- CrPTi (P6̄2m), at 5 GPa: DFT (PBEsol) atomic volume 12.1 Å³ per atom; vs measured: CrPTi (P-62m) at ambient pressure: volume = 12.96 Å³/atom (diffraction)
- BaH2 (Pnma): DFT (PBEsol) lattice parameter a 6.632 Å, b lattice parameter 4.110 Å, unit cell dimension c 7.702 Å, mass per unit volume 4.408 g/cm^3, average nearest-neighbour interatomic distance 2.625 Å; vs measured: a = 6.81, b = 4.168, c = 7.87 Å (powder X-ray diffraction, on the paper's own axes), density = 4.21 g/cm³ (273 K, printed as specific gravity)
- O₄SiSn (P6₃): DFT (LDA) reciprocal of the direction-averaged inverse hole effective mass 2.985 m_e
- HfLa₂NiO₆ (P4/mmm): DFT (PBE) D(E) averaged from about 0.2 eV below to about 0.2 eV above EF 0.162 states/eV per atom, spin polarization ratio near the Fermi energy 14.20 %
- GeNiPtSi (Pm), at 7.5 GPa: DFT (PBEsol) lattice parameter a 5.388 Å, b lattice parameter 3.449 Å, unit cell dimension c 5.789 Å, mass per unit volume 10.95 g/cm^3, average nearest-neighbour interatomic distance 2.330 Å
- rutile VO2 (P42/mnm): DFT (PBEsol) (remark: doubtful) atomic volume 9.6 Å³ per atom; vs measured: volume = 9.77 Å³/atom (diffraction)
- AgLaNi (P6̄m2): DFT (PBE) E_f -0.23 eV atom⁻¹
- SSe₇W₄ (P3m1): HSE06@PBE computed lowest direct bandgap 1.596 eV
- Co₈GeSi₃ (Pm), no spin: DFT (LDA) (remark: doubtful: it includes the strain energy of another functional's geometry) ΔE vs. the FM-initialized calculation -2.99 meV per Co atom
- rocksalt sodium bromide (Fm3̄m), +3% uniaxial strain along [001], other dimensions held: SevenNet-0 (machine-learned potential) frequency of the lowest Γ-point optical mode (negative values denote imaginary frequencies) 87.82 cm-1
- Au₂H₈SiZn (P3m1): DFT (r2SCAN) (remark: doubtful: it includes the strain energy of another functional's geometry) E_f 0.42 eV atom⁻¹
- Hf2Zr3N5 (R-3m), -2.4% uniaxial strain along [1-100]: PET-OMAD-S (machine-learned potential) elastic strain energy 6.479 meV/atom, axial stress under uniaxial loading (tensile positive) -7.445 GPa
- AlCuPtRh (F4̄3m), at 3 GPa: DFT (PBE) atomic volume 14.1 Å³ per atom
- Mo₂P₄TaW (Amm2), +1% biaxial strain in the (001) plane: DFT (PBEsol) atomic volume 14.7 Å³ per atom
- AgCuNa₂O₄ (Amm2), +1% biaxial strain in the (100) plane: DFT (PBE) d_max from Na to its first coordination shell 2.628 Å, (100) out-of-plane strain -0.206 %
- CrMoS₄ (P6̄m2), +1.2% biaxial strain in the (0001) plane: PBE+D3(BJ) (remark: doubtful: the gap is so narrow that the bands may be crossed or inverted) computed lowest direct bandgap 0.664 eV
- Ag₉In₅ (P3m1): DFT (PBEsol) E_f 0.07 eV atom⁻¹
- PdPtTe₂ (C2/m): DFT (LDA) E_f -0.23 eV atom⁻¹
- MnFe2Pt9 (P4/mmm): DFT (PBE) magnetic moment per atom 1.08 μ_B/atom
- AlGa₂N₃ (Cm), +1.5% biaxial strain in the (001) plane, other dimensions held: PBE0@PBE computed lowest direct bandgap 4.088 eV; vs measured: AlGa2N3 (alloy, P63mc): band gap = 4.09 eV (film, photoluminescence peak)
- MgO₂Zn (P3m1): DFT (PBE) mass per unit volume 4.117 g/cm^3, average nearest-neighbour interatomic distance 1.996 Å, lattice parameter a 3.298 Å, unit cell dimension c 15.63 Å, average Mg-site bond length (4 nearest neighbors) 1.992 Å
- AlAs₄Ga₃ (Cm), -1.5% biaxial strain in the (010) plane: PBE+D3(BJ) computed lowest direct bandgap 0.701 eV; vs measured: Ga0.75Al0.25As (alloy, F-43m): band gap = 1.81 eV (film, 300 K, direct, reflectivity)
- Cr₂SbTe (P6̄m2), +1.2% biaxial strain in the (0001) plane: DFT (LDA) D(E) averaged from about 0.2 eV below to about 0.2 eV above EF 0.647 states/eV per atom, mean Fermi speed 3.314 10⁵ m/s, spin polarization ratio near the Fermi energy 35.95 %, highest spin moment of any atom 3.171 Bohr magnetons
- HfO₆Sr₂Zr (Amm2), at 2 GPa: DFT (PBEsol) (remark: doubtful) reciprocal of the direction-averaged inverse hole effective mass 1.310 m_e